Calculated properties

1. titanium telluride (TiTe₂) (space group Fd3̄m): GGA-PBEsol ΔH_f -0.7 eV/atom; vs experimental value: TiTe2 (P-3m1): formation enthalpy -50.9 kcal/mol
2. tantalum titanium germanide (TaTiGe) (space group Fmmm): r2SCAN+SOC average volume per atom 16 Å^3/atom
3. PtZn5 (space group P2/m): r2SCAN+SOC average volume per atom 14 Å^3/atom
4. ordered Mg₀.₇₅Cd₀.₂₅O (space group P3m1): r²SCAN computed E_gap 1.6 eV
5. copper mercury gallium sulfide (CuHg₂GaS₄) (space group I4̄): PET-OMAD-S (machine-learned potential) average volume per atom 21 Å^3/atom
6. gallium aluminum phosphide (GaAl₂P₃) (space group C222₁): SCAN computed direct gap E_g,dir 1.910 eV
7. InAl₂BP₄ (space group R3m), at 8 GPa: GGA-PBEsol a-axis length 3.648 Å, unit-cell parameter c 37.17 Å, crystallographic density D_x 3.530 g/cc, average nearest-neighbor distance 2.193 Å, smallest first-neighbour distance of indium 2.400 Å, maximum first-shell In–neighbour separation r_max 2.457 Å
8. wurtzite AlAs (space group P63mc), -2.4% uniaxial strain along [0001]: SG4 energy difference ΔE with respect to the unstrained lattice 5.387 meV/atom, σ (uniaxial, tension positive) -3.122 GPa
9. TiPtS3Se (space group P3m1), +1.6% biaxial strain in the (0001) plane, other dimensions held: HSE06+D3(BJ) computed E_gap 0.6 eV
10. SrYSi4 (space group I-4m2): HSE B_0 73 GPa
11. Ti-Sn compound Ti₂Sn (space group P6₃/mmc): DFT-LDA average volume per atom 17 Å^3/atom; vs experimental value: volume 17.81 Å³/atom (diffraction)
12. ordered Cs₀.₅Rb₀.₅K₂TeH (space group I4/mmm), uniaxial strain ε = -1.5% along [110]: DFT-LDA energy difference ΔE with respect to the unstrained lattice 0.739 meV/atom, σ (uniaxial, tension positive) -0.510 GPa
13. ordered Rb₀.₅K₀.₅O₃ (space group C2/m): MACE-MPA-0 (machine-learned potential) (remark: doubtful: it relaxed to a cell whose proportions differ from the given one's by over 8%; without LO-TO splitting) maximum zone-center phonon frequency (no LO-TO splitting) 1259 cm-1
14. SrRuO₄F (space group C2/m), using the CaRuO₄F cell parameters: HISS (remark: doubtful) computed E_gap 2.2 eV
15. HgIn4As4Se (space group R3m): PET-MAD-S 1.6 (machine-learned potential) elastic modulus C44 18.55 GPa, Poisson's ratio (Voigt–Reuss–Hill average) 0.326, longitudinal sound speed in the polycrystalline material 3.690 km/s, polycrystalline transverse sound velocity 1.876 km/s, Debye characteristic temperature from elastic data 204.6 K
16. Rh-Al compound Rh₇Al (space group Fm3̄m): GGA-PBEsol (remark: without LO-TO splitting) maximum zone-center phonon frequency (no LO-TO splitting) 286 cm-1